| crystal | symmetry | system | method | remark | result | experiment |
|---|---|---|---|---|---|---|
| rhombohedral ordered Hg₀.₅Zn₀.₅Te | R3m | under +2.4% of biaxial strain in the (0001) plane ({111} on the underlying cubic axes) | GGA-PBEsol | - | calculated energy separation between the highest filled and lowest empty states 0.000 eV | - |
| spinel magnesium thioaluminate | - | - | GGA-PBE | - | relative permittivity εr (electronic contribution, averaged over directions) 5.551 | - |
| orthorhombic Mo1 Nb4 Ta3 W2 | Amm2 | - | PET-OMat-S (machine-learned potential) | - | E_f -0.04 eV atom⁻¹ | - |
| LiInTi2O6 | R3 | neutral Ti vacancy (site 1 of 2), 40-atom cell, from the pure elements | BLYP | doubtful: it includes the strain energy of another functional's geometry | formation energy 14.54 eV | - |
| TaWMoP3 | P3m1 | neutral P vacancy (next to 3 Mo and 3 Ta), 24-atom cell | GGA-PBEsol | - | average nearest-neighbor outward relaxation at the defect site -0.001 Å; largest atomic shift in the host crystal 0.085 Å | - |
| TaNbC | P3m1 | (11-20) surface, 6.3 Å film | GGA-PBE | - | density of states within about 0.2 eV of the Fermi energy 0.942 states/eV per atom | - |
| rhombohedral ordered In₀.₅Ga₀.₅S | R3m | 2D sheet, 2 layers | DFT-LDA | doubtful | conduction band minimum below the vacuum level 5.06 eV | - |
| CdZnO2 | Cm | neutral Zn vacancy, under +3% of biaxial strain in the (10-10) plane (on the ordered crystal's own axes), 36-atom cell | r2SCANh | doubtful: the step to a band edge, which was taken from another method's bands, may not hold here | calculated largest gap near EF 0.652 eV; calculated energy separation between the highest filled and lowest empty states 0.000 eV | - |
| monoclinic Co2 Ni3 Pt1 Si6 | Pm | - | r²SCAN | doubtful: it includes the strain energy of another functional's geometry | E_f -0.41 eV atom⁻¹ | - |
| monoclinic La1 Nb2 O8 Y1 | P2 | - | GGA-PBEsol | - | calculated electronic band gap 3.36 eV | - |
| rhombohedral Ge1 Sb2 Se2 Te2 | R3m | 2D sheet, 1 layer | HSE | doubtful | conduction band minimum below the vacuum level 4.64 eV | - |
| trigonal S2 Se1 Zn3 | P3m1 | neutral Se monovacancy (site 2 of 2), 36-atom cell | GGA-PBEsol | - | calculated largest gap near EF 1.390 eV; calculated energy separation between the highest filled and lowest empty states 1.390 eV | - |
| orthorhombic ordered Ge₀.₅Si₀.₅O₂ | Cmmm | Fe on the Ge site, 1 in 4 | GGA-PBE | - | calculated largest gap near EF 0.566 eV | - |
| HPbOBr | Pnma | - | HSE06@PBE | - | calculated largest gap near EF 4.027 eV; calculated energy separation between the highest filled and lowest empty states 4.027 eV | - |
| VWN2 | Pmm2 | - | PET-MAD-S 1.6 (machine-learned potential) | - | G_Hill 178.6 GPa; VRH Young's modulus 450.9 GPa; Hill-averaged Poisson ratio 0.263 | - |
| A15 Zr₃Sn | - | - | TPSS | - | density of states within about 0.4 eV of the Fermi energy 1.248 states/eV per atom | - |
| monoclinic Pt1 S4 Sn1 | P2/m | - | PET-OMAD-S+D3(BJ) (machine-learned potential) | - | lowest optical-branch frequency at the BZ center (negative for an imaginary mode) 97.29 cm-1 | - |
| cubic Cs1 I6 Rb1 Sn1 | F-43m | - | r²SCAN | doubtful: the cell and its end members may not have kept one structure | Cs₂SnI₆–Rb₂SnI₆ mixing energy (Fm-3m endmembers as reference) 0.461 meV per atom | - |
| rhombohedral double perovskite Ba₂BiTaO₆ | - | - | GGA-PBEsol | - | calculated largest gap near EF 2.511 eV; calculated energy separation between the highest filled and lowest empty states 2.511 eV | Ba2BiTaO6 (R-3): band gap = 3.2 eV (film, 40 nm, optical absorption) |
| beta-brass (CuZn) | - | Li on the Zn site, 12.5% Li | GGA-PBEsol | doubtful: the k-mesh, or the interpolation on it, may be too coarse | density of states within about 0.4 eV of the Fermi energy 0.277 states/eV per atom | - |
| rhombohedral cadmium silicon arsenide (CdSiAs₂) | R3m | (11-20)-oriented surface, 8.2 Å film | GGA-PBE | doubtful: it includes the strain energy of another functional's geometry | surface formation energy 0.18 J m-2 | - |
| orthorhombic cesium triiodide (CsI₃) | Pnma | (001)-oriented surface, 10.1 Å film | HSE | - | conduction band minimum below the vacuum level 3.76 eV | - |
| AlGa5P2As4 | P1 | - | r²SCAN | - | hole effective mass (harmonic mean over directions) 0.187 m_e | - |
| tetragonal ordered Hf₀.₂₅Zr₀.₅Ti₀.₂₅O₂ | I-4 | neutral O monovacancy (3-fold site), 24-atom cell, from the pure elements | RPBE | doubtful: it includes the strain energy of another functional's geometry | formation energy 5.33 eV | - |
| α-quartz silica(0001) surface | - | 14.7 Å film | PBE+D3 | - | ionisation energy 8.39 eV | SiO2 (amorphous): ionisation energy = 9.4 eV |
| rhombohedral ordered MgSn₀.₅Ge₀.₅O₃ | R3 | neutral Mg monovacancy (site 2 of 2), 40-atom cell | GGA-PBEsol | - | total magnetization of the cell 2 μB; maximum spin magnetic moment on a single atom 0.271 μB | - |
| trigonal niobium disilicide (NbSi₂) | P3₂12 | neutral Si monovacancy, 27-atom cell | GGA-PBEsol | - | average nearest-neighbor outward relaxation at the defect site -0.024 Å; largest atomic shift in the host crystal 0.093 Å | - |
| cubic zirconium nitride | - | - | PET-OMAD-S (machine-learned potential) | - | G_Hill 134.1 GPa; VRH Young's modulus 339.1 GPa; elastic stiffness c11 530.4 GPa; elastic stiffness c12 94.75 GPa; elastic stiffness c44 95.86 GPa; Hill-averaged Poisson ratio 0.265 | shear modulus = 153 GPa (rock salt, average shear modulus), Young's modulus = 510 GPa (fcc), C11 = 471 GPa (rock salt), C12 = 88 GPa (rock salt), C44 = 138 GPa (295 K, neutron scattering), Poisson's ratio = 0.25 |
| Mo | Im-3m | (111) surface, 12.8 Å film | DFT-LDA | - | density of states within about 0.2 eV of the Fermi energy 0.835 states/eV per atom | - |
| rhombohedral ordered AlP₀.₅As₀.₅ | R3m | neutral antisite Al on the P sublattice (site 2 of 2), 32-atom cell | GGA-PBE | doubtful: the moment doesn't fit the electron count, so bands are partly filled on this k-mesh | total magnetization of the cell 0.625 μB; maximum spin magnetic moment on a single atom 0.062 μB | - |
| trigonal Cu1 Pd3 Sn4(10-10) surface | P-3m1 | 3.6 Å film | optB88-vdW | doubtful | density of states within about 0.2 eV of the Fermi energy 0.493 states/eV per atom | - |
| MgZnSnGeO6 | R3 | - | DFT-LDA | - | hole effective mass (harmonic mean over directions) 2.141 m_e | - |